Experimentally, NbMnP (Pnma) has an ordered moment of 1.2 μB (for Mn). NbMnP [Pnma] was studied in GGA-PBE, where its highest magnetic moment on any atom equals 1.50 Bohr magnetons, its magnetic polarization J equals 0.00 T, its abs(P(E_F)) equals 0.0 % and its lowest energy among non-FM spin configurations, referenced to FM equals -19 meV per magnetic atom.
ThMnI6 [C2/m, no. 12] was studied in r2SCAN+U, where its volume per atom equals 49.6 Å^3/atom.